Computed values

Calculations on VF₄ (P2₁/c) with r2SCAN+U+rVV10 yield an E_f of -3.0 eV/atom. As measured, it has a formation enthalpy of -1340 kJ/mol.
Calculations on CaMnTc₂O₆ (Pc) with DFT-HSE06 yield an E_f of -2.0 eV/atom.
With DFT-r2SCAN, we obtain for CaTcO₃ (Pm3̄m) an E_f of -2.3 eV/atom.
Calculations on geversite (PtSb₂) with r2SCAN+rVV10 yield an E_f of -0.5 eV/atom. Experimentally, it has a formation enthalpy of -159.6 kJ/mol (powder, high-temperature direct synthesis calorimetry).
With r2SCAN+rVV10, we obtain for Tl₂AuNbO₄ (Cm) an E_f of -1.5 eV/atom.
With DFT-r2SCAN, we obtain for Li₆OF₄ (C2/m) an E_f of -2.7 eV/atom.
With r2SCAN+D4, we obtain for PCl₃ (P1̄) an E_f of -0.9 eV/atom.
Calculations on Rb₂MnClF₄ (P4/mmm) with DFT-HSE06 yield an E_f of -2.6 eV/atom.
Calculations on Cr₄B₁₁ (R3m) with DFT-PBE yield an E_f of -0.3 eV/atom.
With DFT-PBE, we obtain for Re₃S₂I₂Br₃ (C2/m) an E_f of -0.5 eV/atom.
With HSE06+D3, we obtain for SO₃I₃Cl (P2₁) an E_f of -0.6 eV/atom.
With r2SCAN+U, we obtain for Sr₅La₂Mn₂O₁₀ (R3̄m) an E_f of -3.0 eV/atom.
Calculations on RbLi₂SrH₅ (P4/mmm) with DFT-PBE yield an E_f of -0.4 eV/atom.
With DFT-r2SCAN, we obtain for Rb3LaCl6 (Fm-3m) an E_f of -2.4 eV/atom.
Calculations on KClO₄ (I4₁/a) (no spin) with DFT-PBE yield an E_f of -0.6 eV/atom. Experimentally, KClO4 (Pnma) has a formation enthalpy of -432 kJ/mol (powder, 298.15 K, bomb calorimetry of decomposition to KCl and O2).
Calculations on Na3Mo4O12 (P4/mmm) with DFT-r2SCAN yield an E_f of -2.2 eV/atom.
Calculations on MgMnReTcO₆ (P1) with r2SCAN+U yield an E_f of -2.0 eV/atom.
Calculations on LuMnC (P4₂/mmc) with DFT-PBE yield an E_f of -0.2 eV/atom.
Calculations on CsSbCl₆ (C2/c) (no spin) with DFT-PBE yield an E_f of -1.1 eV/atom.
Calculations on YCoPH (P4/nmm) with DFT-r2SCAN yield an E_f of -1.0 eV/atom.
Calculations on MgScSe₂ (P3̄m1) with DFT-r2SCAN yield an E_f of -1.6 eV/atom.
Calculations on Zr2AsTe2 (R-3m) with r2SCAN+D4 yield an E_f of -1.2 eV/atom.
Calculations on Ba₂BiF (Cmcm) with DFT-r2SCAN yield an E_f of -2.3 eV/atom.
Calculations on Cu₂InGaS₄ (I4̄) with DFT-r2SCAN yield an E_f of -0.7 eV/atom.
With r2SCANh, we obtain for CsAuO₂ (Pmma) an E_f of -0.8 eV/atom.
Calculations on Ba₂LaBiO₆ (I4/m) with DFT-r2SCAN yield an E_f of -2.6 eV/atom.
With DFT-r2SCAN, we obtain for cubic ZrO₂ an E_f of -3.7 eV/atom. Experimentally, ZrO2 (baddeleyite, P21/c) has a formation enthalpy of -1100.6 kJ/mol (298 K).
With DFT-r2SCAN, we obtain for CuSnO₃ (Cc) an E_f of -1.3 eV/atom.
With r2SCAN+D4, we obtain for hexagonal Ge₂Sb₂Te₅ (P3̄m1) an E_f of -0.1 eV/atom. In experiments on it, the formation enthalpy is -96.16 kJ/mol (layered tetradymite-like, 298 K, silver-saturated, extrapolated from 455-505 K, EMF of galvanic cells).
With DFT-r2SCAN, we obtain for CaCdF₄ (I4₁/amd) an E_f of -3.4 eV/atom.
With DFT-r2SCAN, we obtain for YMn₃O₅ (P2₁/m) an E_f of -2.5 eV/atom.
With r2SCAN+rVV10, we obtain for Rb₂CuHgCl₆ (C2/c) an E_f of -1.4 eV/atom.